First-principles data

Formula & Symmetry & System & Method & Result & experimental value \\
\hline
Ga$_2$AlN$_3$ & P3m1, no. 156 & +3% axial strain in the [0001] direction & DD-r²SCANH & computed smallest direct gap 3.833 eV & Ga2AlN3 (alloy, P63mc): band gap = 4.09 eV (film, photoluminescence peak) \\
Rb$_4$Li$_2$BiSb & Amm2, no. 38 & uniaxial [001] strain of +3%, laterally clamped & HSE12 & computed smallest direct gap 1.341 eV; energy relative to the unstrained cell 2.456 meV/atom; uniaxial stress, positive in tension 0.626 GPa & - \\
ZnSiN2 & R3m & at 10 GPa & r2SCAN meta-GGA & computed smallest direct gap 1.379 eV & - \\
GeSiC2 & P-4m2 & +1.2% biaxial strain in the (001) plane & PBE0 & computed smallest direct gap 3.430 eV & - \\
LiAlTe2O8 & C2/m & - & MS-PBEl & computed smallest direct gap 2.126 eV & - \\
ordered MgS$_{0.6}$Se$_{0.2}$Te$_{0.2}$ & Imm2, no. 44 & external pressure of 1 GPa & DFT (PBEsol) & computed smallest direct gap 1.923 eV & - \\
CN & Pnnm & -0.5% biaxial strain in the (010) plane & HSE06 hybrid DFT & computed smallest direct gap 6.180 eV & - \\
lithium niobite (LiNbO$_2$) & - & - & DFT-LDA & computed smallest direct gap 1.678 eV & - \\
cristobalite-type PNO & I2$_1$2$_1$2$_1$, no. 24 & under biaxial strain of -3% in the (010) plane & HSEsol & computed smallest direct gap 7.083 eV & - \\
BeHg$_3$Te$_4$ & I$\bar{4}$2m, no. 121 & - & r²SCAN+SOC & computed smallest direct gap 0.182 eV & - \\
BSi$_2$As & I$\bar{4}$2d, no. 122 & same cell size and shape as BSi$_2$P & HSE06 hybrid DFT & computed smallest direct gap 0.532 eV & - \\
Be$_4$IrGa & F$\bar{4}$3m, no. 216 & - & HSE06 hybrid DFT & computed smallest direct gap 1.076 eV & - \\
SrPb$_5$S$_6$ & C2/m, no. 12 & external pressure of 1.5 GPa & rSCAN & computed smallest direct gap 1.250 eV & - \\
SbNO & Cc, no. 9 & - & GW (G0W0 from r²SCAN) & computed smallest direct gap 3.482 eV & - \\
MgPb$_2$S$_3$ & Immm, no. 71 & - & AM05 & computed smallest direct gap 1.271 eV & - \\
AgInGeSe$_4$ & I$\bar{4}$, no. 82 & - & PBEsol0 & computed smallest direct gap 2.406 eV & - \\